Computed values

Formula; Symmetry; Case; measured; Method; Theoretical bandgap [eV]
Mg2SiO4; P-3m1; -1.2% uniaxial strain along [1-100]; unstrained Mg2SiO4 (forsterite, Pnma): band gap = 8.8 eV (298 K, approximate value); PBEsol+D3(BJ); 4.82
cubic La3CSb; #221; -; -; HISS+SOC; 0.00
Rb2NbSeI2Br3; Fmm2; -; -; HISS; 2.20
Ga2Si2O7; C2/m; on the lattice of Al2Si2O7; -; DFT-HSE06; 6.29
chalcostibite copper antimony disulphide; -; -; band gap = 1.4 eV (powder, diffuse reflectance); DFT-PBEsol; 0.61
cubic ordered Al0.75In0.25N; #215; -; -; r2SCAN+D4; 3.06
rhombohedral ordered GaP0.6Sb0.4; #160; -; -; r2SCAN+SOC; 0.00
monoclinic AlLaTe2; #6; -2.4% uniaxial strain along [001]; -; SCAN0; 1.50
pyrite-type GeN2; -; -; -; SCAN+rVV10; 2.70
orthorhombic Lu3LaO6; #31; +2% biaxial strain in the (100) plane, other dimensions held; -; SG4; 2.38
trigonal Ag5ZrO3; #157; -; -; vdW-DF2; 0.00
tetragonal PtAgMg2Sb2; #115; -; -; DFT-HSE06; 0.00
monoclinic HfAg2BaSe2S2; #5; -; -; DD-r2SCANH+SOC; 1.90
AgAuZnGeSe4; I-4; -; -; DFT-HSE06; 0.76
trigonal Ga3NPAs; #156; -; -; DFT-HSE06; 0.00
tetragonal MgLiRbS2; #119; -; -; TPSSh; 4.20